First-principles data

## Al2ScLuO6 in P2_1/c
DFT (PBE) results
directionally averaged hole effective mass (harmonic mean): 1.257 m_e
polycrystalline shear modulus in the Voigt-Reuss-Hill approximation: 66.26 GPa
polycrystalline Young's modulus (Hill): 172.6 GPa

## titania (TiO2) in Fd-3m, -2.4% [001] uniaxial strain, lateral dimensions fixed
GW (G₀W₀@PBE) results
calculated smallest direct gap: 5.485 eV
lab value: unstrained TiO2 (anatase, I41/amd): smallest direct gap 3.5 eV

## cubic sodium tetraselenophosphate in I-43m
PET-OMAD-S (machine-learned potential) results
polycrystalline shear modulus in the Voigt-Reuss-Hill approximation: 7.55 GPa
polycrystalline Young's modulus (Hill): 20.44 GPa
elastic constant C11: 39.05 GPa
elastic constant C12: 15.59 GPa
elastic constant C44: 5.58 GPa
ν_H: 0.354

## AuScSe2 in P3m1, +2.4% biaxial strain in the (11-20) plane, other dimensions held
DFT (PBEsol) results
remark: without LO-TO splitting
highest phonon wavenumber at q = 0 (without LO–TO splitting): 281 cm^-1

## titanium(IV) sulfide (TiS2), freestanding sheet
PET-MAD-S 1.6 (machine-learned potential) results
remark: without LO-TO splitting
highest phonon wavenumber at q = 0 (without LO–TO splitting): 402 cm^-1

## In2PdLi in Fm-3m
DFT (PBEsol) results
ρ: 8.267 g/cm^3
average distance from each atom to its closest neighbor: 2.818 Å
lattice constant a: 6.508 Å
average nearest-neighbor distance at the 8-coordinate In site: 2.818 Å

## SnGe7 in P3m1
DFT-LDA results
formation enthalpy: 0.04 eV/atom

## ZrGeSi2O8 in Cmm2
SevenNet-0+D3(BJ) (machine-learned potential) results
bulk elastic modulus: 233 GPa

## GaInN2 in P-4m2
SevenNet-0 (machine-learned potential) results
lowest optical phonon frequency at Γ (imaginary shown as negative): 141.2 cm^-1

## AlSc3Y4N8 in P2/m
PET-OMat-S (machine-learned potential) results
formation enthalpy: -1.67 eV/atom

## wurtzite GaAs in P63mc
PET-MAD-S 1.6 (machine-learned potential) results
volume: 22.8 Å^3/atom
lab value: GaAs (F-43m): volume 22.59 Å³/atom (diffraction)

## KBr in F-43m
GW (G₀W₀@PBEsol) results
calculated bandgap: 7.25 eV
lab value: KBr (rock salt, Fm-3m): band gap 7.4 eV (mostly low-temperature values)